{"formula": "Na2AlO(BO3)", "sg": "P21/c", "xc": "r2SCAN", "formation energy per atom [eV atom⁻¹]": -2.61}
{"formula": "thortveitite (scandium disilicate)", "sg": "C2/m", "case": "(111) surface plane", "xc": "r2SCAN", "surface energy σ [J/m2]": 1.25}
{"formula": "PtAlNbO6", "sg": "Pbcn", "xc": "r2SCAN+rVV10", "mass per unit volume [g/cm³]": 7.41, "formation energy ΔE_cp relative to the most competing phases [meV per atom]": 8, "E_coh per atom [eV atom⁻¹]": 6.05}
{"formula": "MnZn2As2", "sg": "Ima2", "xc": "r2SCAN", "formation energy per atom [eV atom⁻¹]": -0.29}
{"formula": "Pd6Tl2H", "sg": "P4/mmm", "xc": "r2SCAN", "V/N [A^3/atom]": 15.0}
{"formula": "gold(I) fluoride", "sg": "Cmcm", "xc": "r2SCAN", "mass per unit volume [g/cm³]": 11.76, "E_coh per atom [eV atom⁻¹]": 2.83, "density of states at the Fermi energy [per eV per atom]": 0.264}
{"formula": "B-vanadium pentoxide", "sg": "C2/c", "xc": "r2SCAN+U", "mass per unit volume [g/cm³]": 4.23, "formation energy ΔE_cp relative to the most competing phases [meV per atom]": 46, "expt.": "V2O5 (Pmmn): density 3.352 g/cm³ (295.75 K, pyknometry)"}
{"formula": "LaNbV2Se5", "sg": "P1", "xc": "r2SCAN+rVV10", "V/N [A^3/atom]": 21.6}
{"formula": "russellite bismuth tungstate", "xc": "r2SCANh", "V/N [A^3/atom]": 13.8, "expt.": "volume 13.53 Å³/atom (296 K, diffraction)"}
{"formula": "Mg2(CH2O2N)(BO3)", "sg": "Ama2", "xc": "r2SCAN+rVV10", "frequency of the lowest-lying optic mode at the zone centre [1/cm]": 30, "top of the phonon spectrum at Γ with the LO–TO correction applied [1/cm]": 3680}
{"formula": "YMgPd", "sg": "P-62m", "xc": "r2SCAN", "mass per unit volume [g/cm³]": 5.61, "formation energy ΔE_cp relative to the most competing phases [meV per atom]": -18, "E_coh per atom [eV atom⁻¹]": 4.00, "density of states at the Fermi energy [per eV per atom]": 0.83}
{"formula": "Sn3Si", "sg": "P-1", "xc": "r2SCAN", "formation energy per atom [eV atom⁻¹]": 0.07}
{"formula": "Li6Cu5AuAs2OCl2", "sg": "P4/mmm", "xc": "HSE06", "computed bandgap [eV]": 0.00}
{"formula": "Nb3Zn(221)", "sg": "Pm-3n", "xc": "r2SCAN", "surface energy σ [J/m2]": 2.15}
{"formula": "AlMoO3(PO4)", "sg": "R-3m", "xc": "r2SCAN+rVV10", "mass per unit volume [g/cm³]": 3.57, "formation energy ΔE_cp relative to the most competing phases [meV per atom]": 193, "E_coh per atom [eV atom⁻¹]": 5.70}
{"formula": "Lu2MnFeO6", "sg": "P2_1/c", "xc": "r2SCAN", "net magnetization [μB per atom]": 0.40}